DFT results

PBE0 gives C14 ScFe2 a spin contribution to the Sc magnetic moment of 0.84 μB and a spin contribution to the Fe magnetic moment of 2.98 μB.

vdW-DF-cx predicts that delafossite copper gallium oxide has an enthalpy of formation of -1.40 eV atom⁻¹.

vdW-DF3-opt2 gives lawrencite (ferrous chloride) a spin contribution to the Fe magnetic moment of 3.45 μB. When it is measured, the ordered moment is 4.4 μB (hexagonal, for Fe, neutron diffraction).

r2SCAN gives GdPt2 in Fd-3m an a-axis lattice constant of 7.697 Å. In experiments on it, a = 7.577 Å (C15 Cu2Mg type).

r2SCAN+D3 gives Ni2TiIn in Fm-3m an enthalpy of formation of -0.39 eV atom⁻¹. As measured, it has a formation enthalpy of -114 kJ/mol (298 K, direct reaction calorimetry).

vdW-DF2 predicts that chalcopyrite zinc germanium phosphide in I-42d (remark: without LO-TO splitting) has a maximum zone-center phonon frequency (no LO-TO splitting) of 341 cm^-1. In the lab, ZnGeP2 (I-42d) shows a highest zone-centre phonon of 399 cm⁻¹ (optical phonon spectroscopy).

revPBE+D3 gives AuCl3 in P21/c an a-axis lattice constant of 6.430 Å, a unit-cell parameter b of 10.986 Å, a cell parameter along the c axis of 6.343 Å and a beta of 112.24 degrees. As measured, it has a = 6.57, b = 11.04, c = 6.44 Å (X-ray cell quoted from Acta Cryst. 11, on the paper's own axes).

r2SCAN+D3 gives rock-salt lanthanum phosphide in Fm-3m a volume of 27.6 Å3/atom. Experiment gives it a volume of 27.18 Å³/atom (diffraction).

vdW-DF-cx predicts that Ba3P3O10Cl in Pca21 has an enthalpy of formation of -2.81 eV atom⁻¹.

r2SCAN+D4 predicts that B1 silver fluoride has a zone-center TO phonon frequency of 200 cm^-1. In experiments on it, the zone-centre TO phonon is 176 cm⁻¹ (low temperature).

revPBE+D3 predicts that vanadium in Im-3m has a volume of 12.5 Å3/atom. In the lab, it shows a volume of 13.83 Å³/atom (diffraction).

SCAN gives stibnite antimony trisulfide an a-axis lattice constant of 11.725 Å, a unit-cell parameter b of 3.850 Å and a cell parameter along the c axis of 11.241 Å. In the lab, Sb2S3 (Pnma) shows a = 11.311, b = 3.836, c = 11.229 Å (diffraction, on the paper's own axes).

HSE06 gives rock-salt strontium telluride (r2SCAN+rVV10 optimized structure) a computed smallest direct band-gap energy Eg,dir of 3.26 eV. As measured, it has a smallest direct gap of 3.6 eV (optical spectroscopy).

CAM-B3LYP predicts that calciotantite (CaTa4O11) (structure from r2SCAN relaxation) has a computed smallest direct band-gap energy Eg,dir of 8.34 eV. Experiment gives it a band gap of 4.5 eV (optical transmission).

BLYP gives CaZn2 in Imma an enthalpy of formation of -0.40 eV atom⁻¹. In the lab, CaZn2 (Imma) shows a formation enthalpy of -22.5 kcal/mol (298 K).

vdW-DF3-opt2 predicts that Pd2Si in P-62m has an a-axis lattice constant of 6.483 Å and a cell parameter along the c axis of 3.509 Å. In experiments on Pd2Si (P-62m), a = 6.49, c = 3.45 Å (C22 type).